formula & space group & case & method & remark & result & experiment \\
\hline
Li1 Rh1 Sn1 Zr1 & F-43m & - & DFT (LDA) & - & elastic constant C44 98.58 GPa; Poisson's ratio (Voigt–Reuss–Hill average) 0.282; polycrystalline P-wave velocity 5.442 km/s; polycrystalline transverse sound velocity 2.998 km/s; Debye temperature from elastic constants 395.2 K & - \\
In1 Ni1 Sc2 & P4/mmm & - & AM05 & - & E_form -0.49 eV/atom & - \\
Ag1 Lu3 O6 & P-1 & - & DFT-PBEsol & - & effective mass of electrons 1.24 m_e & - \\
TaW3 & Immm & +2% biaxial strain in the (001) plane, other dimensions held & DFT-PBEsol & without LO-TO splitting & highest phonon wavenumber at q = 0 (without LO–TO splitting) 199 1/cm & - \\
At2 Hg1 & P42/nmc & - & rVV10 & - & compression modulus 18 GPa & - \\
Ca2 Pb1 Se3 & P-3m1 & - & DFT-PBEsol & - & lowest zone-centre optic mode frequency (negative when imaginary) 57.50 1/cm; average high-frequency dielectric constant 7.799; average lattice thermal conductivity at 300 K 2.225 W/mK; κph(300 K) perpendicular to the c axis 2.367 W/mK; κL along the c axis at 300 K 1.940 W/mK; directionally averaged lattice thermal conductivity at 300 K without isotope scattering 2.257 W/mK & - \\
chalcopyrite CuAlSe2 & I-42d & uniaxially strained by +2.25% along [110], zero transverse strain & PET-OMat-S (machine-learned potential) & - & energy relative to the unstrained structure 3.697 meV atom⁻¹; uniaxial stress (+ tensile, − compressive) 2.295 GPa & - \\
Cd2 S2 Te3 Zn3 & R3m & (0001) biaxial strain, ε = +2.4% & N12 & - & volume per atom 27.7 Å^3/atom & - \\
Al1 N1 & Fm-3m & (001) biaxial strain, ε = -0.5% & DFT-HSE06 & - & calculated band-gap energy 6.06 eV & unstrained Al1 N1 (adamantine, P63mc): band gap 6.2 eV (300 K) \\
Cu2 Ga3 La1 & P6/mmm & - & HISS & - & volume per atom 17.5 Å^3/atom & - \\
TaWNb2P4 & Fmm2 & - & DFT-PBEsol & without LO-TO splitting & highest phonon wavenumber at q = 0 (without LO–TO splitting) 419 1/cm & - \\
Zn2Si2PAs3 & C2 & - & MACE-MPA-0+D3(BJ) (machine-learned potential) & - & volume per atom 20.8 Å^3/atom & - \\
Co2 Pb1 Sc1 & Fm-3m & - & DFT (LDA) & - & lowest zone-centre optic mode frequency (negative when imaginary) 172.6 1/cm & - \\
Mg2 S3 Se1 Zn2 & P3m1 & +1% strain applied along the [11-20] axis & r2SCAN+D4 & - & average high-frequency dielectric constant 4.736; orientationally averaged refractive index in the long-wavelength limit 2.176 & - \\
F2 O6 Se1 Te1 Tl2 & Pm & - & SevenNet-l3i5+D3(BJ) (machine-learned potential) & - & volume per atom 16.9 Å^3/atom & - \\
In1 N1 & F-43m & - & DFT-PBEsol & without LO-TO splitting & highest phonon wavenumber at q = 0 (without LO–TO splitting) 451 1/cm & In1 N1 (F-43m): highest zone-centre phonon 457 cm⁻¹ (film, Raman scattering) \\
MgZnO2 & I-42d & - & DFT-PBEsol & - & lowest zone-centre optic mode frequency (negative when imaginary) 148.5 1/cm; average lattice thermal conductivity at 300 K 26.76 W/mK; κph(300 K) perpendicular to the c axis 26.02 W/mK; κL along the c axis at 300 K 28.24 W/mK; directionally averaged lattice thermal conductivity at 300 K without isotope scattering 28.30 W/mK & - \\
ordered PdIn0.5Ga0.5 & P4/mmm & - & DFT-PBEsol & - & elastic constant C13 122.9 GPa; elastic constant C33 180.0 GPa; elastic constant C44 47.86 GPa; Poisson's ratio (Voigt–Reuss–Hill average) 0.381; polycrystalline P-wave velocity 4.289 km/s; polycrystalline transverse sound velocity 1.881 km/s & - \\
Ga1 Pt2 Zn2 & P-3m1 & - & SevenNet-0 (machine-learned potential) & without LO-TO splitting & highest phonon wavenumber at q = 0 (without LO–TO splitting) 185 1/cm & - \\
r-BN & R3m & at 3 GPa & DFT (LDA) & - & calculated lowest direct bandgap 4.615 eV & BN (hexagonal (layered), P63/mmc): smallest direct gap 6.42 eV (film, 300 K, photocurrent excitation spectroscopy) \\
K1 Rh1 Se2 & P-3m1 & - & DFT-PBEsol & - & hole conductivity effective mass (directional harmonic mean) 1.293 m_e; Hill shear modulus 30.92 GPa; Young's modulus E in the Hill approximation 78.87 GPa; elastic constant C11 114.9 GPa; elastic constant C12 42.82 GPa & - \\
Ag4 I5 Li1 & R-3m & fixed Na4LiI5 cell & DFT-HSE06 & - & calculated band-gap energy 2.42 eV & - \\
BeZn4S4Te & R3m & -3.6% uniaxial strain along [11-20], other dimensions held & PET-MAD-S 1.6 (machine-learned potential) & without LO-TO splitting & highest phonon wavenumber at q = 0 (without LO–TO splitting) 625 1/cm & - \\
Nb2 Sn1 Ti1 & Ama2 & - & DFT-PBEsol & - & DOS within ~0.2 eV of EF 1.517 states/eV per atom & - \\